First-principles data

Fe10CoNi (P-1)
functional: PET-OMat-S (machine-learned potential)
energy of formation: 0.00 eV per atom

ordered Zn0.5Cd0.5Se0.25Te0.75 (Amm2)
functional: r2SCAN meta-GGA
energy of formation: -0.59 eV per atom

Sr4Pd2Au (R-3m), R-3m order with 50% unlike pairs
functional: DFT (PBEsol)
energy of formation: -0.49 eV per atom

GdTaO4 (I41/a)
functional: DFT (PBEsol)
energy of formation: -3.28 eV per atom

C2H6Cl5TaSe (Cmc2_1)
functional: HSE06+D3(BJ)
remark: doubtful: it includes the strain energy of another functional's geometry
energy of formation: -0.72 eV per atom

CsGaCl3 (Pm-3m)
functional: MACE-MPA-0 (machine-learned potential)
energy of formation: -1.48 eV per atom

CGe8Si3 (P3m1)
functional: SCAN
remark: doubtful: it includes the strain energy of another functional's geometry
energy of formation: 0.27 eV per atom

LaNiGaSi (Cmcm)
functional: r2SCAN meta-GGA
energy of formation: -0.76 eV per atom

LaLuRu2O6 (R3)
functional: r2SCAN meta-GGA
energy of formation: -2.27 eV per atom

InGaCuO4 (R3m)
functional: DFT-LDA
remark: doubtful: it includes the strain energy of another functional's geometry
energy of formation: -1.57 eV per atom

D022-TiNi3
functional: OFR2
remark: doubtful: it includes the strain energy of another functional's geometry
energy of formation: -0.43 eV per atom
observed: TiNi3 (P63/mmc): formation enthalpy = -169 kJ/mol (by direct synthesis calorimetry)

KSmSe2 (R-3m)
functional: MACE-MPA-0 (machine-learned potential)
energy of formation: -1.77 eV per atom

BaAu2Bi2 (P2_1/m)
functional: r2SCAN meta-GGA
energy of formation: -0.58 eV per atom

Co5Ni3 (Cmmm)
functional: SCAN+rVV10
remark: doubtful: it includes the strain energy of another functional's geometry
energy of formation: -0.03 eV per atom

C10H6B2F4N4 (C2/m)
functional: r2SCAN+rVV10
remark: doubtful: it includes the strain energy of another functional's geometry
energy of formation: -0.53 eV per atom

KTlGe2H6 (Pm)
functional: DFT (PBEsol)
energy of formation: 0.02 eV per atom